We ran r2SCAN meta-GGA on RbInH2 in Pnma and found that its enthalpy of formation is -0.23 eV/atom.

We ran r2SCAN meta-GGA on KCrAs in P4/nmm and found that its maximum on-site magnetic moment is 3.37 Bohr magnetons, its magnetic polarization J is 0.00 T, its abs((N_↑ − N_↓)/(N_↑ + N_↓)) at E_F is 0.0 % and its lowest energy among non-FM spin configurations, referenced to FM is -9 meV per magnetic atom.

We ran r2SCAN+U on rhombohedral Al₂Cr₃LiO₈ in R3m, no. 160 (element: Li) and found that its calculated energy gap E_g of the framework with all Li atoms removed is 0.17 eV.

We ran r2SCAN meta-GGA on orthorhombic BePTi in Pnma, no. 62 and found that its modulus of rigidity is 51 GPa and its modulus of elasticity in tension is 136 GPa.

We ran r2SCAN+rVV10 on Na3AlF6 in P21/c and found that its V/N is 11.2 A^3/atom. Measurements on it find a volume of 11.75 Å³/atom (diffraction).

We ran DFT (PBE) on monoclinic Fe₂Hf₅O₁₃ in Cm, no. 8 and found that its calculated smallest direct gap is 0.85 eV.

When tetragonal CoF₆K₂Ni in P4/mmm, no. 123 is calculated with r2SCAN+U, the volumetric mass density is 3.91 g/cm3 and the signed distance to the hull of all other phases (positive above) is 0 meV atom⁻¹.

When Sm3CSb in Pm-3m is calculated with the free ion's multiplets, the theoretical free-ion effective moment per f ion at 300 K is 1.6 Bohr magnetons.

We ran r2SCAN meta-GGA on YMn2O4 in I41/a and found that its maximum on-site magnetic moment is 2.85 Bohr magnetons, its magnetic polarization J is 0.00 T and its lowest energy among non-FM spin configurations, referenced to FM is -14 meV per magnetic atom.

When monoclinic BiClO₂Sr in P2₁/m, no. 11 is calculated with G0W0 with spin-orbit coupling, the calculated bandgap energy is 5.16 eV. In the lab, BiClO2Sr (Cmcm) shows a band gap of 3.5 eV (powder).

When rhombohedral In₂Pd₃ZnZr₂ in R3m, no. 160 is calculated with r2SCAN meta-GGA, the modulus of rigidity is 30 GPa and the modulus of elasticity in tension is 84 GPa.

We ran DFT (PBE) on PbI2 in P31c and found that its V/N is 47.8 A^3/atom. Experiment gives PbI2 (R-3m) a volume of 41.84 Å³/atom (diffraction).